Calculated properties

| crystal | symmetry | case | method | remark | result | measured |
|---|---|---|---|---|---|---|
| Ba2LaRuO6 | #148 | Ta dopant on a Ba site, site fraction 1/6 | GGA-PBEsol | doubtful: the cell isn't fully relaxed | net spin moment of the cell 5.997 μB; largest spin moment on one atom 1.674 μB | - |
| 4H-PbI<sub>2</sub> | - | - | HSE06 | - | calculated widest gap near the Fermi level 2.985 eV; calculated gap between filled and empty levels 2.985 eV | PbI2 (P63mc): band gap = 2.44 eV (nanostructure, 27 nm, band-edge photoluminescence peak wavelength) |
| orthorhombic Cd<sub>2</sub>Hg<sub>2</sub>S<sub>2</sub>SeTe | #38 | - | PET-OMat-S (machine-learned potential) | - | formation energy -0.35 eV/atom | - |
| trigonal KCdSbCl<sub>6</sub>(11-20) surface | #149 | slab thickness = 3.4 Å | GGA-PBEsol | - | electron affinity 4.22 eV | - |
| monoclinic CdZn<sub>3</sub>S<sub>3</sub>Te(010) surface | #8 | slab thickness = 9.9 Å | GGA-PBEsol | - | ionization potential 5.48 eV | - |
| GaAlPAs | Pmm2 | neutral Al-on-P antisite, 32-atom cell | r²SCAN | - | mean outward shift of the defect site's first shell of neighbours 0.119 Å; largest shift of a host atom 0.212 Å | - |
| cubic ScPdNiGa(110) surface | #216 | slab thickness = 6.5 Å | r²SCAN | - | mean distance to the nearest neighbour 2.568 Å; distance between the film's outermost nuclei 4.595 Å; shortest distance between two atoms 2.462 Å | - |
| WCoNi2Si5 | P3m1 | - | MACE-MPA-0 (machine-learned potential) | - | shear modulus (Hill average) 54.09 GPa; Young's modulus (Hill average) 146.9 GPa; elastic constant C11 229.4 GPa; elastic constant C12 132.7 GPa; elastic constant C13 145.7 GPa; elastic constant C33 251.8 GPa | - |
| cubic Rb<sub>2</sub>OsF<sub>6</sub>(110) surface | #225 | slab thickness = 12.2 Å | r²SCAN | - | electron affinity 4.26 eV | - |
| tetragonal LaPdAuGe<sub>2</sub>(100) surface | #129 | slab thickness = 4.4 Å | r²SCAN | - | work function 4.14 eV | - |
| monoclinic Mo<sub>2</sub>Ru<sub>3</sub>Si<sub>3</sub>Ge<sub>2</sub> | #10 | neutral Ru vacancy defect (next to 2 Ge, 2 Mo, 4 Ru and 6 Si), 30-atom host supercell | GGA-PBEsol | - | density of states within about 0.4 eV of the Fermi level 0.601 states/eV per atom | - |
| Y3Zn | P4/mmm | Cu substituting for Zn, 1 in 8 | SevenNet-0 (machine-learned potential) | - | substitution energy 0.26 eV | - |
| tetragonal Ti<sub>4</sub>Ru<sub>5</sub>Ge(101) surface | #123 | slab thickness = 11.9 Å | SevenNet-l3i5 (machine-learned potential) | - | surface energy 2.12 J/m2 | - |
| Sc2HfZn6 | P6/mmm | (10-10) surface, 6.4 Å film | r²SCAN | - | calculated band gap 0.00 eV | - |
| MgRh2 | Fd-3m | - | r²SCAN | - | density of states within about 0.4 eV of the Fermi level 0.956 states/eV per atom | - |
| monoclinic Ga<sub>2</sub>V<sub>2</sub>O<sub>7</sub> | #12 | - | LDA | - | magnetic moment 0.18 μB/atom | - |
| monoclinic Ca<sub>2</sub>RuIrO<sub>6</sub> | #12 | - | MACE-MPA-0 (machine-learned potential) | - | formation energy -1.90 eV/atom | - |
| ZnTe | R-3m | neutral Te vacancy, 28-atom cell | HSE06+D3(BJ) | - | calculated widest gap near the Fermi level 1.649 eV; calculated gap between filled and empty levels 1.649 eV | undoped ZnTe (F-43m): band gap = 2.3 eV (300 K) |
| BaCaZnIn | F-43m | Hf substituting for Ca, 1 in 8 | GGA-PBEsol | doubtful | substitution energy 1.37 eV | - |
| monoclinic SnGe<sub>6</sub>Si | #8 | neutral Ge vacancy defect (site 6 of 6), 32-atom supercell, elemental reference states | LDA | - | formation energy 2.48 eV | - |
| hexagonal Mg<sub>3</sub>Y<sub>3</sub>Cu<sub>2</sub>Ga(10-10) surface | #189 | slab thickness = 6.4 Å | HSE06 | doubtful: it includes the strain energy of another functional's geometry | surface energy 1.25 J/m2 | - |
| orthorhombic Co<sub>5</sub>Ga<sub>6</sub>(001) surface | #71 | slab thickness = 18.0 Å | SOGGA | - | density of states within about 0.2 eV of the Fermi level 0.565 states/eV per atom | - |
| CuGa2Te4 | I-42m | - | N12 | - | density of states within about 0.4 eV of the Fermi level 0.438 states/eV per atom | - |
| BaPtAl2 | Cmcm | (001) surface, 14.6 Å film | r2SCAN+SOC | - | density of states within about 0.2 eV of the Fermi level 0.569 states/eV per atom | - |
| tetragonal MgCN<sub>2</sub>(110) surface | #122 | slab thickness = 12.6 Å | r²SCAN | doubtful: the cells may differ in a second way, such as a distortion that only some of them made, so their differences needn't come from the stated change | electron affinity 1.96 eV | - |
| tetragonal LiAlTe<sub>2</sub>(110) surface | #122 | slab thickness = 6.7 Å | TASK | - | ionization potential 5.92 eV | - |
| monoclinic SrHg<sub>2</sub>InSb | #12 | - | LDA | doubtful: it includes the strain energy of another functional's geometry | formation energy -0.43 eV/atom | - |
| hexagonal NbB<sub>2</sub> | - | Al substituting for B, x_Al = 6.25% | r²SCAN | - | density of states within about 0.4 eV of the Fermi level 0.314 states/eV per atom | - |
| hcp Ba | P63/mmc | (10-10) surface, 3.8 Å film | r²SCAN | - | calculated band gap 0.00 eV | bulk Ba (Im-3m): band gap = 0 eV (a metal, no gap) |
| La4YCu5 | P4/mmm | (110) surface, 10.0 Å film | r2SCAN+SOC | - | density of states within about 0.2 eV of the Fermi level 0.917 states/eV per atom | - |
| monoclinic InAlBSb<sub>3</sub>(010) surface | #8 | slab thickness = 4.2 Å | r²SCAN | - | ionization potential 5.10 eV | - |
| Mo2SSe2Te | C2/m | sheet, 2 layers | rVV10 | - | cleavage energy 0.47 J/m2 | - |